{"formula": "Li₂FeCoO₄", "sg": "C2/m, #12", "xc": "PBEsol", "remark": "doubtful", "net moment [μB/atom]": 0.60}
{"formula": "ordered Sn₀.₅Si₀.₅O₂", "sg": "P2, #3", "xc": "SevenNet-l3i5 (machine-learned potential)", "volume [Å³/atom]": 15.9}
{"formula": "CdGeN₂", "sg": "R3m, #160", "xc": "PBE", "volume [Å³/atom]": 14.1}
{"formula": "WBiBr", "sg": "P6̄m2, #187", "xc": "rev-vdW-DF2", "density of states within about 0.2 eV of the Fermi level [states/eV per atom]": 0.852}
{"formula": "ordered GeS₀.₅Se₀.₂₅Te₀.₂₅", "case": "isolated sheet", "xc": "HSE06", "calculated smallest direct gap [eV]": 1.310}
{"formula": "ordered Si₀.₅Ge₀.₅", "sg": "P6₃mc, #186", "xc": "PBEsol", "calculated band gap [eV]": 0.27, "measured": "Si0.5Ge0.5 (alloy, amorphous): optical gap = 1.43 eV (film, hydrogenated a-Si,Ge:H, about 50 at.% Ge, magnetron sputtered, Tauc plot)"}
{"formula": "MoReSSe₃", "sg": "P3m1, #156", "xc": "PBE+D3(BJ)", "lattice constant a [Å]": 3.239, "lattice constant c [Å]": 12.43, "density [g/cm³]": 8.106, "mean distance to the nearest neighbour [Å]": 2.476}
{"formula": "LuGa₂AlO₆", "sg": "R3, #146", "xc": "PBEsol", "energy of formation [eV/atom]": -2.61}
{"formula": "Si₄Ge₃C", "sg": "P4̄3m, #215", "case": "+1% (111) biaxial strain", "xc": "PBEsol", "volume [Å³/atom]": 18.2}
{"formula": "GaAlN2", "sg": "P3m1", "case": "+1.5% biaxial strain in the (0001) plane", "xc": "B3LYP", "calculated smallest direct gap [eV]": 4.410}
{"formula": "MnVAs₂", "sg": "P3̄m1, #164", "xc": "PBEsol", "lattice constant a [Å]": 3.459, "lattice constant c [Å]": 5.777, "density [g/cm³]": 7.096, "mean distance to the nearest neighbour [Å]": 2.448}
{"formula": "Pb₄CdSnTe₆", "sg": "P3̄m1, #164", "xc": "PBEsol", "hole mass (harmonic mean over directions) [m_e]": 0.181}
{"formula": "SrMoO₃", "sg": "Pm3̄m, #221", "case": "at 20 GPa", "xc": "r2SCAN", "volume [Å³/atom]": 11.5}
{"formula": "GaAlSb2", "sg": "P3m1", "xc": "r²SCAN+rVV10", "calculated smallest direct gap [eV]": 0.511}
{"formula": "MoTi₂C₂Si", "sg": "P6̄m2, #187", "xc": "r2SCAN", "energy of formation [eV/atom]": -0.73}
{"formula": "δ-WN", "case": "+1.6% (0001) biaxial strain", "xc": "revPBE", "density of states within about 0.2 eV of the Fermi level [states/eV per atom]": 0.507, "mean Fermi velocity [10⁵ m/s]": 7.024}
{"formula": "ordered Sn₀.₂Si₀.₈C", "sg": "P3m1, #156", "xc": "PW91", "hole mass (harmonic mean over directions) [m_e]": 0.604}
{"formula": "Ga2TeSe", "sg": "P-6m2", "case": "at 4 GPa", "xc": "HSE06", "calculated smallest direct gap [eV]": 1.138, "measured": "GaTe0.5Se0.5 (alloy, monoclinic, C2/m): band gap = 1.8 eV (nanostructure, photoluminescence)"}
{"formula": "Ti₂N₂O", "sg": "Cmc2₁, #36", "xc": "MACE-MPA-0 (machine-learned potential)", "volume [Å³/atom]": 16.9}
{"formula": "ordered In₀.₅Ga₀.₅Se", "case": "isolated sheet, ε_biax = +1.5% in plane", "xc": "PBEsol", "remark": "without LO-TO splitting", "top optical phonon [cm-1]": 266}
{"formula": "Si₃CGe₂", "sg": "P3m1, #156", "case": "+2.25% (0001) biaxial strain", "xc": "GFN1-xTB (tight binding)", "volume [Å³/atom]": 19.5}
{"formula": "VWO₅", "sg": "I4mm, #107", "case": "with the lattice vectors of IrWO₅", "xc": "PBE", "density of states within about 0.2 eV of the Fermi level [states/eV per atom]": 0.359}
{"formula": "ordered SnS₁.₅Se₀.₅", "sg": "Ima2, #46", "case": "+1% (001) biaxial strain", "xc": "HSE06@PBE", "calculated band gap [eV]": 1.47}
{"formula": "GaInN2", "sg": "R-3m", "xc": "TPSS", "volume [Å³/atom]": 11.2}
{"formula": "GeSi₂O₆", "sg": "C222, #21", "case": "under uniaxial strain of +1.5% in the [010] direction, other dimensions fixed", "xc": "PBEsol", "energy relative to the unstrained cell [meV/atom]": 1.196, "uniaxial stress, positive in tension [GPa]": 2.205}
{"formula": "BaAlGeH", "sg": "P3m1, #156", "xc": "PBE", "energy of formation [eV/atom]": -0.53}
{"formula": "ordered Hg₀.₂Cd₀.₈Te", "sg": "I4̄, #82", "case": "with the lattice vectors of HgZn₄Te₅", "xc": "HSE06@PBE", "calculated band gap [eV]": 1.61, "measured": "unstrained Hg0.2Cd0.8Te (alloy, F-43m): band gap = 1.05 eV (300 K, optical transmission)"}
{"formula": "SbB₃N₄", "sg": "Pmm2, #25", "case": "with the lattice vectors of AlB₃N₄", "xc": "LDA", "calculated band gap [eV]": 0.00}
{"formula": "La2CoNi", "sg": "R3m", "case": "at 6 GPa", "xc": "TPSS", "density of states within about 0.2 eV of the Fermi level [states/eV per atom]": 1.187}
{"formula": "CsTlPtCl₃Br₃", "sg": "R3m, #160", "xc": "LDA", "bulk modulus [GPa]": 24}
{"formula": "WMo7N8", "sg": "P3m1", "xc": "PBEsol", "lattice constant a [Å]": 5.690, "lattice constant c [Å]": 5.631, "density [g/cm³]": 10.18, "mean distance to the nearest neighbour [Å]": 2.134}
{"formula": "Ir₂GaAs", "sg": "P6̄m2, #187", "xc": "PET-OMAD-S (machine-learned potential)", "volume [Å³/atom]": 16.1}